Computed values

Compound & Space group & lab value & Functional & Remark & Calculated energy band gap [eV] \\
\hline
Hf$_3$AlC$_2$ MAX phase & - & - & DFT-r2SCAN & - & 0.0 \\
Sr$_2$Ti$_6$O$_{11}$N$_2$ & C2/m & - & DFT-HSE06 & - & 3.2 \\
Li$_2$ZnSnS$_4$ (lithium zinc tin sulfide) & Pc & band gap = 2.87 eV (powder, diffuse reflectance) & DFT-HSE06 & - & 3.4 \\
In$_3$AlN$_4$ (indium aluminum nitride) & Cm & - & DFT-HSE06 & - & 1.4 \\
Dy$_2$InTe (dysprosium indium telluride) & P4/mmm & - & DFT-HSE06 & 4f levels left out & 0.0 \\
Lu$_2$ZrO$_5$ (lutetium zirconium oxide) & Cmcm & - & DD-RSH-CAM with spin-orbit coupling & - & 7.3 \\
LaMgNi$_8$B$_2$ (lanthanum magnesium nickel boride) & P6/mmm & - & DFT-r2SCAN & - & 0.0 \\
MgZn$_3$S$_4$ (magnesium zinc sulfide) & Pmn2$_1$ & Zn0.75Mg0.25S (alloy, P63mc): band gap = 3.95 eV (film, 300 K, optical transmission) & DFT-r2SCAN & - & 3.1 \\
Ba2Hf7O16 & R-3 & - & DD-r2SCANH with spin-orbit coupling & - & 6.6 \\
MgAlH$_5$ (magnesium aluminum hydride) & C222$_1$ & - & DFT-HSE06 & - & 4.4 \\
Sr$_2$V$_3$O$_9$ (strontium vanadium oxide) & Cc & - & DFT-HSE06 & - & 3.1 \\
Nd$_4$O$_4$S$_3$ & Amm2 & - & DFT-HSE06 & 4f levels left out & 3.2 \\
Cu$_3$Ni$_4$HfV$_{16}$O$_{48}$ & C2 & - & DFT-HSE06 & - & 1.6 \\
LaRh$_2$Al$_3$ intermetallic & Cmcm & - & DFT-r2SCAN & - & 0.0 \\
Ba$_2$NiIr intermetallic & Amm2 & - & DFT (LDA) & - & 0.0 \\
Ag2HgSnSeS3 & P1 & - & G0W0 with spin-orbit coupling & - & 1.1 \\